Calculated properties

Task: estimate the GLLB-SC result for zircon-type hafnium silicate (at 3 GPa) (remark: doubtful).
Answer: electron effective mass 2.21 m0

Q: What does PET-OMAD-S (machine-learned potential) give for Al3Cu2Ni [P4/mmm]?
A: The wavenumber of the lowest-lying optical phonon at the Brillouin zone centre (negative if imaginary) is 120.5 cm-1.

Q: What does PET-OMat-S (machine-learned potential) give for ScInN2 [P3m1]?
A: The cell volume per atom is 15.2 Å^3/atom.

Task: estimate the PET-OMAD-S (machine-learned potential) result for Cu2Pt [Fd-3m].
Answer: G_VRH 63.09 GPa, Hill-averaged Young's modulus 171.4 GPa, second-order elastic constant C11 262.6 GPa, second-order elastic constant C12 171.3 GPa, second-order elastic constant C44 78.35 GPa and Hill-averaged Poisson ratio 0.358

Q: What does CHGNet 0.3.0 (machine-learned potential) give for alpha-tantalum (under biaxial strain of +1% in the (001) plane, other dimensions fixed)?
A: The ΔE vs. the undeformed cell is 4.725 meV/atom and the ⟨σ∥⟩ (tension positive) is 3.893 GPa.

Task: estimate the LAK result for TaWTiC [P-6m2].
Answer: calculated energy gap 0.00 eV

Task: estimate the PET-OMAD-S (machine-learned potential) result for LaScO3 [P-6m2] (at 6 GPa).
Answer: cell volume per atom 17.6 Å^3/atom
When LaScO3 (Pnma) at ambient pressure is measured, the volume is 13.31 Å³/atom (diffraction).

Task: estimate the PET-OMat-S (machine-learned potential) result for Sn3Ag [P-6m2].
Answer: formation energy 0.05 eV/atom

Q: What does WC give for ditantalum silicide [I4/mcm] (at 12 GPa)?
A: The near-Fermi-level density of states (DOS, window half-width ≈ 0.2 eV) is 0.534 states/eV per atom.

Q: What does PBE+D3(BJ) give for In3La [Pm-3m] (under uniaxial strain of +4.5% in the [110] direction, other dimensions fixed) (remark: doubtful)?
A: The ΔE vs. the undeformed cell is 15.34 meV/atom.

Task: estimate the PBEsol on HSE06 bands with spin–orbit coupling result for aluminum arsenide (+4.5% uniaxial deformation along [001]).
Answer: orientation-averaged electron mobility at 300 K 453.7 cm2/V·s, electron mobility along the stress direction at 300 K 577.0 cm2/V·s, μn (⊥ stress, avg., 300 K) 392.0 cm2/V·s, μp at 300 K (isotropic average) 341.8 cm2/V·s, hole mobility parallel to the applied stress at 300 K 241.8 cm2/V·s and average μh normal to the stress axis at 300 K 391.8 cm2/V·s
Experimentally, unstrained AlAs (F-43m) has a hole mobility of 105 cm²/(V s) (300 K, Hall mobility, relatively pure samples). Experimentally, unstrained AlAs (cubic, F-43m) has an electron mobility of 180 cm²/(V s) (300 K).

Q: What does HSEsol give for 3R-copper indium oxide (at 1.5 GPa)?
A: The calculated energy gap is 1.77 eV.